Within DFT (r2SCAN), Li4CoFe3O8 in R-3m is found to have a density of 4.54 g/cm³ and a cohesive energy of 4.81 eV/atom. Within DFT (r2SCAN), Mn3Rh4Sb in I4/mmm is found to have a largest atomic moment of 3.97 μB, a magnetisation of 1.40 T, a size of the spin polarisation at Fermi level of 71 % and a lead of parallel spins over the best other order of 24.7 meV per magnetic atom. Within DFT-PBE, Mn<sub>3</sub>N<sub>2</sub> in P6<sub>3</sub>/mmc is found to have a density of 6.37 g/cm³, an energy above competing phases of 132 meV/atom, a cohesive energy of 4.61 eV/atom and a states at Fermi level of 0.63 per eV per atom. Within DFT (r2SCAN), ZrNbBe<sub>2</sub>B<sub>2</sub> in P6<sub>3</sub>/mmc is found to have a density of 5.71 g/cm³, a cohesive energy of 6.03 eV/atom and a states at Fermi level of 0.25 per eV per atom. Within RPBE against the same structure, NaSbO3 in R-3c (compare: structure) is found to have an energy in RPBE above the lower structure in its try's report of 131 meV per atom. BaCdOS in Pnma was studied in hybrid DFT (HSE06), where its calculated least direct gap equals 3.06 eV. Within r²SCAN+rVV10, VOF in P4<sub>1</sub>2<sub>1</sub>2 is found to have a largest atomic moment of 1.51 μB, a magnetisation of 0.72 T and a lead of parallel spins over the best other order of 37 meV per magnetic atom. Pt<sub>3</sub>Se<sub>2</sub>Br<sub>2</sub> in Immm was studied in r²SCAN+rVV10, where its net moment equals 0.0 μB per atom. Within DFT (r2SCAN), Ca<sub>3</sub>GdSi<sub>8</sub> in P-4m2 is found to have a shear modulus of 45.1 GPa and a Young's modulus of 112 GPa. Cu<sub>2</sub>PdTe<sub>2</sub>I<sub>2</sub> in P-3m1 was studied in r²SCAN+rVV10, where its density equals 6.61 g/cm³ and its cohesive energy equals 3.15 eV/atom. Within r²SCAN+U, Cr(SO<sub>4</sub>)F in I-4 is found to have a volume of 10 Å³ per atom. Cs<sub>3</sub>AuO in P6<sub>3</sub>/mmc was studied in DFT (r2SCAN), where its volume equals 38 Å³ per atom. Experimentally, Cs3AuO (P63/mmc) has a volume of 37.49 Å³/atom (diffraction). Within DFT (r2SCAN), Rb<sub>2</sub>GdGaSi<sub>4</sub>O<sub>12</sub> in C2/c is found to have a density of 3.78 g/cm³, an energy above competing phases of -21 meV/atom and a cohesive energy of 6.00 eV/atom. Within DFT (r2SCAN), NaGaSi<sub>2</sub>O<sub>6</sub> in P-4 is found to have a volume of 14 Å³ per atom. In the lab, NaGaSi2O6 (C2/c) shows a volume of 10.40 Å³/atom (110 K, diffraction). MgSnO<sub>3</sub> in P-31c was studied in DFT (r2SCAN), where its density equals 5.47 g/cm³ and its cohesive energy equals 4.92 eV/atom. W<sub>2</sub>Cl<sub>7</sub> in C2 was studied in r²SCAN+U+rVV10, where its spin polarisation of a current along its best direction equals 0.0 %, its largest altermagnetic splitting equals 0.00 eV, its mean altermagnetic splitting equals 0.000 eV and its lead of the best altermagnetic order over the best other equals -5.2 meV per magnetic atom. Within DFT (r2SCAN), ScFeRhGe in F-43m is found to have a net moment of 0.0 μB per atom. Pr<sub>2</sub>Co<sub>2</sub>SiC in Immm was studied in DFT (r2SCAN) (remark: 4f levels left out), where its calculated band gap equals 0.0 eV. Within DFT (r2SCAN), TiVMn in Imma is found to have a net moment of 0.1 μB per atom. Li<sub>8</sub>CuO<sub>4</sub>(O<sub>2</sub>)<sub>3</sub> in P4/mmm was studied in DFT-PBE, where its volume equals 11 Å³ per atom. Within DFT (r2SCAN), LiBa4HgTlF in Imm2 (no spin) is found to have a density of 5.51 g/cm³, a cohesive energy of 2.68 eV/atom and a states at Fermi level of 0.81 per eV per atom. PbNi(SeO<sub>3</sub>)<sub>2</sub> in Cmc2<sub>1</sub> was studied in r²SCAN+U, where its energy of formation equals -1.1 eV per atom. NaBeAs in P4/nmm was studied in DFT (r2SCAN), where its volume equals 17 Å³ per atom. Measurements on NaBeAs (P63/mmc) find a volume of 18.85 Å³/atom (diffraction). Ag<sub>4</sub>SO<sub>4</sub> in I-4 was studied in r²SCAN+D4, where its energy of formation equals -0.7 eV per atom. Within DFT (r2SCAN), ilmenite-type TiSnO<sub>3</sub> in R-3 is found to have a density of 4.43 g/cm³, an energy above competing phases of 11 meV/atom and a cohesive energy of 5.84 eV/atom. Within r²SCAN+rVV10, Rb2VRu3As4 in P42/mcm is found to have a volume of 23 Å³ per atom. LuVO<sub>4</sub> in P4/nbm was studied in DFT (r2SCAN), where its energy of formation equals -3.2 eV per atom. UPtAu<sub>4</sub> in F-43m was studied in DFT-PBE, where its net moment equals 0.0 μB per atom. Li<sub>2</sub>CaTa<sub>2</sub>O<sub>7</sub> in I4/mmm was studied in r²SCAN+rVV10, where its net moment equals 0.0 μB per atom. ScBr3 in R-3 was studied in DD-r²SCANH with spin-orbit coupling, where its calculated band gap equals 5.1 eV. In experiments on it, the optical gap is 3.5 eV (p to d band edge, approximate, optical absorption). CuMnSeI in I212121 was studied in hybrid DFT (HSE06), where its calculated least direct gap equals 2.56 eV and its density equals 4.92 g/cm³. Within hybrid DFT (HSE06), LiHoS2 in R-3m (remark: 4f levels left out) is found to have a calculated band gap of 2.8 eV.